Simulation summary

| Crystal | Symmetry | System | experiment | Theory | Result |
|---|---|---|---|---|---|
| tetragonal C$_3$Si | P$\bar{4}$m2 | -2% biaxial strain parallel to (001) | - | GFN1-xTB (tight binding) | calculated minimum vertical band gap 3.397 eV |
| Sc3GaN | Pm-3m | - | - | MACE-MPA-0 (machine-learned potential) | E$_{form}$ -1.19 eV per atom |
| tetragonal AgAl$_3$ | P4/mmm | -3% biaxial strain parallel to (001) | - | DFT (LDA) | volume per atom 15.1 Å^3/atom |
| AlF3 | Pm-3m | +2% biaxial strain in the (001) plane, other dimensions held | - | DFT (LDA) | E(ε) − E(0) 10.12 meV per atom; average in-plane normal stress (+ tensile, − compressive) 6.864 GPa |
| Nb2S3Se | P3m1 | - | - | PBE+D3(BJ) | average DOS within approximately ±0.2 eV of the Fermi level 0.866 states/eV per atom |
| fcc Ir | Fm-3m | at 4 GPa | Ir (Fm-3m) at ambient pressure: volume 14.15 Å³/atom (diffraction) | GFN1-xTB (tight binding) | volume per atom 15.0 Å^3/atom |
| nevskite (BiSe) | - | - | BiSe (Fm-3m): volume 26.87 Å³/atom (diffraction) | GFN1-xTB (tight binding) | volume per atom 26.7 Å^3/atom |
| PbCl2 | - | sheet, +4.5% biaxial strain in its plane | - | DFT-PBEsol | electron affinity (EA) 4.32 eV |